First-principles data

Q: What does PET-OMat-S+D3(BJ) (machine-learned potential) give for hexagonal WMoSe4 (P-6m2) (biaxially strained by +1.5% in the (0001) plane)?
A: The volume is 20.3 Å³ per atom.

Task: estimate the EAM (force field) result for orthorhombic Pt2NiAg2Cu7 (Pmmm) (at 12 GPa).
Answer: volume 11.9 Å³ per atom

Task: estimate the DFT (PBEsol) result for tetragonal Ba3Hf2O7 (I4/mmm) (at 1.5 GPa).
Answer: volume 15.5 Å³ per atom

Q: What does PW91 give for hexagonal NaNbS2 (P63/mmc) (biaxially strained by -3.6% in the (10-10) plane)?
A: The volume is 17.1 Å³ per atom.
Measurements on unstrained NaNbS2 (P63/mmc) find a volume of 17.81 Å³/atom (diffraction).

Q: What does DFT (r2SCAN) give for Na3ScF2I4 (I4/mmm)?
A: The volume is 43.7 Å³ per atom.

Q: What does MEAM (force field) give for NiFe (P4/mmm)?
A: The volume is 11.4 Å³ per atom.

Task: estimate the DFT (PBEsol) result for monoclinic InAg7O4 (P2/m).
Answer: volume 17.6 Å³ per atom

Q: What does DFT (PBEsol) give for rhombohedral Mg2Hg6SeSTe6 (R3m)?
A: The volume is 32.1 Å³ per atom.

Task: estimate the DFT (PBEsol) result for tetragonal Cs2SnBrClI4 (I4mm) (biaxially strained by +1.5% in the (001) plane).
Answer: volume 40.8 Å³ per atom

Task: estimate the rev-vdW-DF2 result for hexagonal NbSeTe (P-6m2).
Answer: volume 24.2 Å³ per atom

Task: estimate the DFT (r2SCAN) result for tetragonal HfTiS4 (I-4m2) (biaxially strained by +1.5% in the (100) plane).
Answer: volume 22.4 Å³ per atom

Q: What does PBE+D3(BJ) give for triclinic chromous bromide (P-1)?
A: The volume is 25.6 Å³ per atom.